DFT results

According to rev-vdW-DF2, BaSn5 (P6/mmm) has a vL of 3.00 km/s, a vT of 1.56 km/s and a Debye temperature of 165 K. Experiment gives BaSn5 (P6/mmm) a Debye temperature of 182 K (roughly, from the low-temperature heat capacity, on a single crystal).